When MnP-type WP [Pnma] is calculated with mBEEF, the computed band gap Eg is 0.00 eV. Measurements on it find a band gap of 0 eV (a metal, no gap). We ran M06-SX on GeSn3TeSe3 [Amm2] and found that its computed band gap Eg is 0.00 eV. When the Ti-Rh-Cu compound TiRhCu2 [I4/mmm] (+3% uniaxial strain parallel to [100]) is calculated with HSE06 hybrid DFT, the computed band gap Eg is 0.00 eV. We ran HSE06 hybrid DFT on Zn2InSb2 (zinc indium antimonide) [P-3m1] and found that its computed band gap Eg is 0.00 eV. When A15 V3Au (+1% [001] uniaxial strain, lateral dimensions fixed) is calculated with HSE06 hybrid DFT, the computed band gap Eg is 0.00 eV. In the lab, unstrained V3Au (A15, Pm-3n) shows a band gap of 0 eV (a metal, no gap). When C4Cl3CoO4Si [R3] (-1.5% uniaxial strain parallel to [11-20]) is calculated with r²SCAN+D3(BJ), the computed band gap Eg is 4.12 eV. When YCuF6 [R-3] is calculated with LDA+U+SOC, the computed band gap Eg is 1.72 eV. We ran HSEsol on the Ba-Zn compound BaZn2 [C2/c] and found that its computed band gap Eg is 0.00 eV. When La4CuO7 (lanthanum copper oxide) [C2/m] is calculated with WC, the computed band gap Eg is 0.00 eV. When CuAgBiF8 (copper silver bismuth fluoride) [Cm] (-1.5% uniaxial strain parallel to [100]) is calculated with HSE06 hybrid DFT, the computed band gap Eg is 1.52 eV. We ran r2SCAN meta-GGA on the Co-Ni-Cu compound Co3Ni2Cu [P3m1] and found that its computed band gap Eg is 0.00 eV. We ran r2SCAN meta-GGA on La3Cu2Ge4 (lanthanum copper germanide) [C2/m] (-1.2% uniaxial strain parallel to [100]) and found that its computed band gap Eg is 0.00 eV. We ran GW (G0W0@HSE06) on antifluorite rubidium(I) oxide (P = 1.5 GPa) and found that its computed band gap Eg is 3.46 eV. We ran HSE06+D3(BJ) on Ga6Se5S [P3m1] and found that its computed band gap Eg is 1.89 eV. When the Ti-Cr-Cu compound Ti4CrCu3 [P4/mmm] is calculated with r2SCAN meta-GGA, the computed band gap Eg is 0.00 eV. We ran HSE06 hybrid DFT on the Ba-Rh-Sn compound BaRh2Sn [R-3m] and found that its computed band gap Eg is 0.00 eV. We ran DFT (PBEsol) on NaScPb2O6 (sodium scandium lead oxide) [R3] and found that its computed band gap Eg is 1.00 eV. We ran DFT-LDA on Bi5SbS4Te5 [P3m1] (under biaxial strain of +2% in the (0001) plane) and found that its computed band gap Eg is 0.16 eV. We ran r2SCAN meta-GGA on the Y-Ru-Ir compound YRuIr [Imma] (under biaxial strain of -3.6% in the (001) plane, other dimensions fixed) and found that its computed band gap Eg is 0.00 eV. We ran DFT (PBEsol) on tristrontium diarsenide (Sr3As2) [Fdd2] and found that its computed band gap Eg is 0.73 eV. We ran HSE06 hybrid DFT on L12 ScIr3 [Pm-3m] and found that its computed band gap Eg is 0.00 eV. When ScAg5As [P4/mmm] (+2% biaxial strain in the (001) plane, other dimensions held) is calculated with DFT-LDA, the computed band gap Eg is 0.00 eV. When CaHfPb2O6 (calcium hafnium lead oxide) [P4mm] (in the unit cell of BaHfPb2O6) is calculated with DFT (PBEsol) (remark: doubtful: two programs disagree under PBEsol), the computed band gap Eg is 0.97 eV. When Ga4AlB3P8 [Pmm2] is calculated with HSE06 hybrid DFT, the computed band gap Eg is 1.19 eV. When La4NiO8 (lanthanum nickel oxide) [Cmmm] (shear strain of +1.5% between the [010] and [001] directions) is calculated with WC (remark: doubtful: the cells may differ in a second way, such as a distortion that only some of them made, so their differences needn't come from the stated change), the computed band gap Eg is 0.89 eV. When CsK2F3 [P-3m1] is calculated with evGW@r²SCAN, the computed band gap Eg is 10.64 eV. When SnSi4 (tin silicide) [Imm2] is calculated with DFT (PBEsol), the computed band gap Eg is 0.00 eV. We ran HSEsol on CaReSb2 (calcium rhenium antimonide) [P4/nmm] (in the unit cell of CaMnSb2) and found that its computed band gap Eg is 0.00 eV. We ran HISS on Co3Zn2B2 (cobalt zinc boride) [Cmmm] (spin-unpolarized) and found that its computed band gap Eg is 0.00 eV. We ran HSE06 hybrid DFT on the Ta-Mn-Co-Al compound TaMnCoAl [F-43m] (under biaxial strain of +0.8% in the (110) plane) and found that its computed band gap Eg is 1.42 eV. When Nb6WSi [Pm-3] is calculated with PBEsol+DMFT, the computed band gap Eg is 0.00 eV. We ran GAM on C10H12Cl2AuN4O2 [P-1] (remark: doubtful: a missing or small moment may come from starting with too little spin, or none) and found that its computed band gap Eg is 0.00 eV.